Simulation summary

tetragonal ScZrBi (P4/nmm); vdW-DF3-opt2; atomic volume: 23.9 A^3/atom
monoclinic CH$_8$AsN$_3$O$_4$ (P2$_1$/c), under an applied pressure of 2 GPa; r²SCAN+D3(BJ); atomic volume: 8.4 A^3/atom [expt.: CH8AsN3O4 (P21/c) at ambient pressure: volume = 9.58 Å³/atom (295 K, diffraction)]
tetragonal ZnGaAlO$_4$ (I$\bar{4}$); r2SCAN; atomic volume: 12.4 A^3/atom
monoclinic BaAs$_3$ (C2/m), +2% uniaxial strain parallel to [001]; AM05; atomic volume: 27.9 A^3/atom
trigonal ordered Ga$_{0.625}$Al$_{0.375}$Se$_{0.625}$S$_{0.375}$ (P3m1), -0.75% uniaxial strain parallel to [1$\bar{1}$00]; r²SCAN+D3(BJ); atomic volume: 23.3 A^3/atom
tetragonal SnPbSeTe (P4/nmm); rev-vdW-DF2; atomic volume: 30.7 A^3/atom
orthorhombic TaVAl$_6$ (Cmmm), biaxial ε$_∥$ = +2%, (010) plane; PET-OMat-S (machine-learned potential); atomic volume: 15.9 A^3/atom
monoclinic ordered K$_{1.5}$Rb$_{1.5}$H$_2$F (C2); r2SCAN; atomic volume: 23.1 A^3/atom
monoclinic GeS$_2$ (P2$_1$/c); PET-OMAD-S (machine-learned potential); atomic volume: 23.7 A^3/atom [expt.: GeS2 (I-42d): volume = 22.88 Å³/atom (diffraction)]
trigonal Cu$_2$Co$_7$Ni (P3m1), under an applied pressure of 20 GPa; SevenNet-l3i5 (machine-learned potential); atomic volume: 10.1 A^3/atom
trigonal Cu$_4$Ag$_3$Sn$_3$ (P3m1); r2SCAN; atomic volume: 18.7 A^3/atom
Pt2RhCo4Ni (P4/mmm); rVV10; atomic volume: 13.0 A^3/atom
tetragonal Cd$_2$Be$_3$Se$_5$ (I$\bar{4}$m2); PBEsol; atomic volume: 21.0 A^3/atom
La2NiO4 (Cmce); MACE-MPA-0 (machine-learned potential) (remark: doubtful: it relaxed to a cell whose proportions differ from the given one's by over 8%); atomic volume: 13.8 A^3/atom [expt.: volume = 13.47 Å³/atom (diffraction)]
monoclinic La$_4$OsRhFe$_2$Si$_8$ (Cm), biaxial ε$_∥$ = +1%, (001) plane; PET-OMat-S (machine-learned potential); atomic volume: 18.9 A^3/atom
cubic WRhCoCu (F$\bar{4}$3m); r2SCAN (remark: doubtful); atomic volume: 13.2 A^3/atom
Li3TeS3F (R3m); r2SCAN; atomic volume: 20.4 A^3/atom
orthorhombic PtAg$_3$Cu$_4$ (Pmm2), biaxial ε$_∥$ = +1.5%, (010) plane; r2SCAN; atomic volume: 14.3 A^3/atom
B2 TaRu (Pm-3m), at 3 GPa; LAK; atomic volume: 16.2 A^3/atom [expt.: TaRu (Pm-3m) at ambient pressure: volume = 16.19 Å³/atom (diffraction)]
Ta2Ge (I4/mcm); PBEsol; atomic volume: 16.5 A^3/atom
tetragonal ZnSc$_2$GeN$_4$ (I$\bar{4}$2m); PET-OMat-S (machine-learned potential); atomic volume: 13.3 A^3/atom
cubic Sc$_3$AlO (Pm$\bar{3}$m), biaxial ε$_∥$ = +3%, (111) plane; r2SCAN; atomic volume: 17.6 A^3/atom
1T-TaTe2 (P-3m1); r²SCAN+D3(BJ); atomic volume: 27.2 A^3/atom [expt.: TaTe2 (C2/m): volume = 26.32 Å³/atom (diffraction)]
monoclinic CsVCl$_6$ (C2/m); LDA+SOC (remark: doubtful: it relaxed to a cell whose proportions differ from the given one's by over 8%); atomic volume: 26.4 A^3/atom